DFT results

sulvanite-type Cu3NbS4 | r2SCAN0 | computed band gap 3.53 eV
spinel ZnCr2S4 | vdW-DF-cx | isotropic shear modulus 38.7 GPa | isotropic Young's modulus 102 GPa | isotropic Poisson's ratio 0.319 | elastic constant C11 137 GPa | elastic constant C12 72.9 GPa | elastic constant C13 72.9 GPa
MgCr2O4 [Cmcm] | HSEsol | elastic constant C33 408 GPa | elastic constant C44 142 GPa | elastic constant C66 139 GPa
2D layered perovskite Cs3Sb2I9, structure relaxed with r2SCAN+rVV10 | r2SCANh | computed least direct gap 1.97 eV
Sr(NO3)2 [Pa-3, #205] | r2SCAN+D4 | lattice constant a 7.732 Å [experimental value: a = 7.826 Å (cubic)]
beta′-MgAg | vdW-DF-cx | isotropic shear modulus 30.9 GPa | isotropic Young's modulus 80.8 GPa | isotropic Poisson's ratio 0.309 | elastic constant C11 88.3 GPa | elastic constant C12 61.4 GPa | elastic constant C13 61.4 GPa [experimental value: C11 85 GPa, C12 57.65 GPa (beta', single crystal, 200 K)]
L10 NbIr | B3LYP | lattice constant a 2.885 Å | lattice constant c 3.906 Å [experimental value: a = 2.85, c = 3.861 Å (diffraction)]
columbite-type NiNb2O6 | DFT (PBE) | lattice constant a 14.119 Å | lattice constant b 5.745 Å | lattice constant c 5.054 Å [experimental value: a = 14.022, b = 5.675, c = 5.015 Å (diffraction, on the paper's own axes)]
cubic perovskite BaTiO3 | revTPSS | volume 12.8 Å³/atom [experimental value: volume 13.61 Å³/atom (diffraction)]
Mg2Pb [Fm-3m] | optB86b-vdW | bulk modulus 37 GPa [experimental value: bulk modulus 38.6 GPa]
perovskite KCoF3 | DFT-LDA (remark: the same as without the splitting, since it is a metal in LDA) | highest phonon at Γ with LO-TO splitting 486 cm⁻¹
c-ZrO2 | optB86b-vdW | volume 11.0 Å³/atom [experimental value: volume 10.99 Å³/atom (diffraction)]
C40 VSi2 [P6_422, #181] | DFT (PBE) | lattice constant a 4.566 Å | lattice constant c 6.365 Å [experimental value: a = 4.6, c = 6.4 Å (hexagonal)]
Ba2CoWO6 [Fm-3m, #225] | B3LYP | magnetic moment 0.30 μB/atom [experimental value: saturation moment per atom 0.21 μB (in a saturating field, 1.6 K, pulsed-field magnetization)]
orthorhombic BeSiN2 [Pna21] | rev-vdW-DF2 | volume 8.4 Å³/atom [experimental value: volume 8.36 Å³/atom (diffraction)]
rock salt CrN [Fm-3m, #225] | r2SCAN0 | bulk modulus 288 GPa [experimental value: bulk modulus 257 GPa (powder, 300 K, synchrotron X-ray diffraction in a large-volume press)]
YGa [Cmcm, #63] | DFT (PBEsol) | volume 23.2 Å³/atom [experimental value: volume 23.79 Å³/atom (diffraction)]
Eu2ZnGe2OS6 [P-421m] | LAK | spin moment of Eu 6.85 μB
YCrO4 [I4_1/amd, #141] | HSEsol | computed band gap 2.18 eV
antifluorite Li2Te [Fm-3m, #225] | BLYP | formation energy -1.18 eV/atom [experimental value: formation enthalpy -355.64 kJ/mol, or -1.2287 eV/atom (298.15 K)]
IrSe2 [Pnma, #62] | BEEF-vdW | lattice constant a 21.378 Å | lattice constant b 3.813 Å | lattice constant c 6.059 Å [experimental value: a = 20.94, b = 3.74, c = 5.93 Å (diffraction, on the paper's own axes)]
scacchite (MnCl2) | HSE06+D3 (remark: D3 may have made this false) | computed least direct gap 5.07 eV
Li2PbGeS4 [I-42m, #121] | vdW-DF-cx | lattice constant a 6.533 Å | lattice constant c 7.687 Å [experimental value: a = 6.522, c = 7.76 Å]
CsCeCdSe3 [Cmcm, #63] | optB86b-vdW | lattice constant a 4.388 Å | lattice constant b 15.690 Å | lattice constant c 11.352 Å [experimental value: a = 4.388, b = 15.758, c = 11.424 Å (153 K, diffraction, on the paper's own axes)]